- La2PtAu (space group P4/mmm, No. 123): DFT (r2SCAN) average volume per atom 25.6 Å3/atom
- Zr6Al2GaC3 (space group C2/m), -2% biaxial strain in the (001) plane: DFT (PBEsol) average volume per atom 16.3 Å3/atom
- Sn6STe5 (space group P-3m1, No. 164), (10-10) in-plane biaxial strain of -4.5%, no out-of-plane cell relaxation: DFT (r2SCAN) mean NN distance 3.001 Å, shortest Te–X distance (X in the first shell) 3.058 Å, maximum first-shell Te–neighbour separation r_max 3.136 Å
- Sn3TeSe5 (space group P3m1, No. 156): rVV10 DOS within ~0.2 eV of EF 0.235 states/eV per atom, shear modulus (VRH average) 13.42 GPa, E_Hill 35.55 GPa, C11 77.13 GPa, C12 29.66 GPa, C13 22.69 GPa
- ScGaAl2N4 (space group Pm): PET-OMat-S (machine-learned potential) lowest optical phonon frequency at Γ (imaginary shown as negative) 161.9 cm⁻¹
- ordered Hg0.25Zn0.75Te (space group P-43m, No. 215): DFT (PBEsol) (remark: doubtful: two programs disagree under PBEsol) ⟨ε∞⟩ 10.63, long-wavelength index of refraction (isotropic average) 3.261
- WCrSi2C4 (space group P3m1, No. 156): rev-vdW-DF2 DOS within ~0.2 eV of EF 0.396 states/eV per atom, spin polarization near the Fermi level 2.68 %, largest local spin magnetic moment μ_spin 1.738 μB
- ordered K3AuI0.5Br1.5 (space group C2, No. 5): hybrid DFT (HSE06) lowest optical phonon frequency at Γ (imaginary shown as negative) 33.05 cm⁻¹
- SiTeS (space group I212121): TASK hole effective mass mh* harmonically averaged over directions 0.818 m_e
- Au3Al (space group Imm2): DFT (PBEsol) DOS within ~0.2 eV of EF 0.283 states/eV per atom, average Fermi velocity 9.958 10⁵ m/s
- Ta3Au (space group P4/mmm): hybrid DFT (HSE06) DOS within ~0.2 eV of EF 0.641 states/eV per atom, average Fermi velocity 4.791 10⁵ m/s
- Al6P5As (space group P3m1, No. 156): MS2 E_f -0.73 eV per atom
- Cu2HgTiSe2Te2 (space group Fmm2): DFT (PBEsol) Debye temperature from elastic constants 145.1 K
- delafossite copper aluminum dioxide (space group R-3m, No. 166), biaxially strained by +2% in the (10-10) plane: DFT (LDA) strain energy per atom 11.95 meV atom⁻¹, mean in-plane stress σ∥ (positive = tensile) 9.630 GPa
- HfTaB4 (space group P6/mmm, No. 191): DFT (r2SCAN) DOS within ~0.2 eV of EF 0.204 states/eV per atom, isotropically averaged Drude plasma energy 7.456 eV, intraband plasma energy for polarisation parallel to the basal plane 7.621 eV, ħω_p,c 7.114 eV, ρ0λ averaged over transport directions 8.948 10⁻¹⁶ Ω m², ρ0λ within the basal plane 8.590 10⁻¹⁶ Ω m²
- vanadium aluminium carbide (space group R-3m, No. 166), with the lattice vectors of Ti2AlC: DFT (PBEsol) bulk resistivity at room temperature 46.8 μΩ-cm; vs expt.: unstrained V2AlC (211 MAX phase, P63/mmc): resistivity 25 μΩ cm (300 K)
- Ta2Ni (space group P4/nmm, No. 129): EAM (force field) (remark: without LO-TO splitting) top zone-centre optical mode 209 cm⁻¹
- AuAgSn4 (space group P4/mmm, No. 123): DFT (r2SCAN) average volume per atom 25.4 Å3/atom
- ScTi2PdN (space group I4/mcm, No. 140): DFT (r2SCAN) E_f -1.22 eV per atom
- HgGaAlTe3Se (space group P1, No. 1): PET-OMAD-S+D3(BJ) (machine-learned potential) shear modulus (VRH average) 18.85 GPa, E_Hill 48.19 GPa, maximum zone-centre vibrational frequency of the computational cell 358.5 cm⁻¹, alloy formation enthalpy from the I-4 parent compounds HgGaAlTe4 and HgGaAlSe4 6.305 meV atom⁻¹, Poisson's ratio (Hill) 0.278, polycrystalline P-wave velocity 3.110 km s⁻¹
- Sn2MnO4 (space group P42/mbc): DFT (PBEsol) (remark: not the ground state) average volume per atom 14.2 Å3/atom
- ordered AlP0.6Sb0.4 (space group R3m, No. 160): hybrid DFT (HSE06) average volume per atom 23.8 Å3/atom
- HgBe3S2Se2 (space group Cmm2, No. 35): DFT (r2SCAN) E_f -0.77 eV per atom
- ordered Mg0.5Zn0.5O (space group R-3m, No. 166), +3.6% [0001]/[11-20] shear strain: DFT (PBEsol) computed band gap 2.57 eV; vs expt.: Mg0.5Zn0.5O (alloy, P63mc): band gap 4.5 eV (film)
- YScO2 (space group R-3m, No. 166): GAM average volume per atom 17.1 Å3/atom
- Na2RbRhCl6 (space group R3, No. 146): mBEEF (remark: doubtful) CBM effective mass 3.66 m_e
- Ge3SnTe4 (space group R-3m): DFT (r2SCAN) E_f -0.06 eV per atom
- Rb3NbO4 (space group I4/mmm, No. 139): hybrid DFT (HSE06) computed band gap 1.04 eV
- hexagonal Ge2Bi2Te5 (space group P-3m1, No. 164): r2SCAN+rVV10 (remark: without LO-TO splitting) top zone-centre optical mode 160 cm⁻¹
- Ti3Ga (space group Pm-3m, No. 221): HISS (remark: doubtful) average Fermi velocity 3.825 10⁵ m/s
- ordered Mg0.4Cd0.6S (space group R3m, No. 160): DFT (LDA) average volume per atom 23.5 Å3/atom
- Na2HgBr2I2 (space group P1, No. 1), with the lattice vectors of Ag2HgBr2I2: evGW@r2SCAN computed band gap 5.04 eV